{"formula": "In4SbPBi2", "sg": "I-4", "case": "+3% biaxial strain in the (001) plane", "xc": "MACE-MPA-0 (machine-learned potential)", "V/N [A^3/atom]": 36}
{"formula": "AlCu4Zn", "sg": "C2/m", "xc": "DFT-HSE06", "V/N [A^3/atom]": 13}
{"formula": "YGaCO", "sg": "P63mc", "xc": "MACE-MPA-0+D3(BJ) (machine-learned potential)", "V/N [A^3/atom]": 13}
{"formula": "MoPt2W", "sg": "Cmmm", "xc": "OFR2", "V/N [A^3/atom]": 15}
{"formula": "GdH6Rh", "sg": "R-3m", "xc": "revM06", "V/N [A^3/atom]": 9}
{"formula": "O2PdRb2", "sg": "Immm", "xc": "PET-OMAD-S (machine-learned potential)", "V/N [A^3/atom]": 18}
{"formula": "Sc3InS6", "sg": "R3", "xc": "WC", "V/N [A^3/atom]": 21}
{"formula": "Be2CaN2", "sg": "I4/mcm", "experimental value": "volume 10.64 Å³/atom (diffraction)", "xc": "mBEEF", "V/N [A^3/atom]": 11}